Compound	Symmetry	System	experimental value	Theory	Remark	Result
Fe3Co2Ni	P-3m1	-	-	SevenNet-l3i5 (machine-learned potential)	-	elastic stiffness constant C44 47.13 GPa; Poisson's ratio (Voigt–Reuss–Hill average) 0.255; longitudinal sound speed in the polycrystalline material 4.184 km/s; polycrystalline transverse sound velocity 2.399 km/s; Debye temperature (elastic) 356.9 K
Mg4SnSiO8	F-43m	-	-	GGA-PBEsol	-	mass per unit volume 4.236 g/cm^3; average distance from each atom to its closest neighbor 1.873 Å; lattice parameter a 8.356 Å; mean bond length at the Si site for 4-fold coordination 1.698 Å; mean bond length at the Sn site for 4-fold coordination 1.942 Å
orthorhombic MnP (100) surface	-	d_slab = 5.2 Å	-	GGA-PBE	-	magnetic moment 1.23 μ_B/atom
CNH6F	R3m	isolated sheet, number of layers: 3	-	PET-OMat-S+D3(BJ) (machine-learned potential)	-	energy of cleavage 0.35 J m-2
TiNbAlC	P-6m2	substitutional nitrogen on the carbon site, doped with 25% nitrogen	-	LDA	-	mean density of states in a window of roughly ±0.4 eV centred on EF 0.379 states/eV per atom
Zn2HfSnO6	R3	-	-	SevenNet-0 (machine-learned potential)	-	V/N 11.8 Å³/atom
Ge7C	P-43m	-	-	r²SCAN	-	calculated bandgap 0.00 eV
ZrPt3SeS7	-	isolated sheet	-	GFN1-xTB (tight binding)	doubtful: the cell and its end members may not have kept one structure	mixing energy relative to isostructural Pt4SeS7 and Zr4SeS7 sheets -113.1 meV/atom
In3NPAs	Imm2	(100) surface, 8.0 Å film	-	GGA-PBEsol	-	WF 4.80 eV
gamma TiAl (101) surface	-	d_slab = 13.9 Å	-	GGA-PBE	-	average distance from each atom to its closest neighbor 2.787 Å; height difference between the highest and lowest nuclei in the film 11.72 Å; shortest interatomic contact 2.753 Å
ZrSSe	R3m	isolated sheet, number of layers: 2	-	r2SCAN+rVV10	doubtful	IP 6.39 eV
Mo2SSe2Te	P21/m	-	-	r²SCAN	doubtful: it includes the strain energy of another functional's geometry	E_f -0.68 eV atom⁻¹
Hf2N2ClBr	R3m	isolated sheet, 1-layer slab	-	LDA	doubtful	electron affinity χ 4.19 eV
Ga3P2As	P-4m2	neutral Ga vacancy (site 3 of 4), 24-atom cell	-	GGA-PBEsol	-	average outward displacement of the defect's nearest neighbors -0.124 Å; maximum change in position of a host atom 0.140 Å
LiMg2	P-3m1	-	-	GGA-PBE	-	mean density of states in a window of roughly ±0.2 eV centred on EF 0.432 states/eV per atom
GaAlAs2	Pmn21	-	-	PET-MAD-S 1.6 (machine-learned potential)	-	V/N 22.9 Å³/atom
SrGaAl2As (11-20) surface	P3m1	d_slab = 4.2 Å	-	GGA-PBEsol	-	surface energy 0.69 J m-2
SnSSe	P-3m1	-	-	MACE-MPA-0+D3(BJ) (machine-learned potential)	-	V/N 24.0 Å³/atom
MgPb (001) surface	Pmma	d_slab = 5.3 Å	-	GGA-PBEsol	-	WF 4.05 eV
In (101) surface	I4/mmm	d_slab = 10.8 Å	In (tetragonal, In type, I4/mmm): work function 4.08 eV	GGA-PBEsol	-	WF 3.81 eV
Nb	Im-3m	(111) surface, 4.8 Å film	Nb (Im-3m): mean surface energy 2.1 J/m² (high temperature, printed temperature unit doubtful)	EAM (force field)	-	surface energy 2.32 J m-2
As3P	Cm	-	-	LDA	doubtful: it includes the strain energy of another functional's geometry	alloy formation energy referenced to the Cmce phases of phosphorus and arsenic 27.24 meV/atom
Bi2Sb2Se3Te3	Cm	-	-	r2SCAN+D3(BJ)	doubtful: it includes the strain energy of another functional's geometry	E_f -0.24 eV atom⁻¹
alpha-quartz SiO2	-	-	band gap 8.9 eV (hexagonal, direct)	PBEsol+D3(BJ)	-	calculated bandgap 5.82 eV
In4P3Sb	I-42m	-	-	GFN1-xTB (tight binding)	-	V/N 28.1 Å³/atom
Mg6CrZnO8	P4/mmm	substitutional phosphorus on the oxygen site (next to 4 Mg and 2 Zn), 1 of 16 replaced	-	r²SCAN	-	mean density of states in a window of roughly ±0.4 eV centred on EF 0.035 states/eV per atom; spin polarization ratio near the Fermi energy 99.75 %; total spin magnetic moment of the cell 7 μB; highest spin magnetic moment among all atomic sites 2.801 μB
Ti3CN2 (10-10) surface	P-3m1	d_slab = 5.2 Å	-	GGA-PBEsol	-	WF 3.84 eV
K2BiSbO6	R3	-	-	HSE06@PBE	-	calculated bandgap 2.82 eV
HfNbTi2O8	Cmm2	-	-	GGA-PBEsol	-	lattice parameter a 6.623 Å; unit cell dimension b 6.696 Å; lattice constant c 6.083 Å
Cd3SiO5	P4/nmm	neutral cadmium monovacancy (5-fold site), 36-atom cell, chemical potentials of the pure elements	-	MACE-MPA-0 (machine-learned potential)	-	defect formation energy 4.49 eV
YNbO4 (001) surface	P2/c	d_slab = 10.5 Å	-	PBE0@PBE	-	IP 8.78 eV
rock salt RbF	-	-	volume 22.43 Å³/atom (diffraction)	SevenNet-l3i5 (machine-learned potential)	-	V/N 23.7 Å³/atom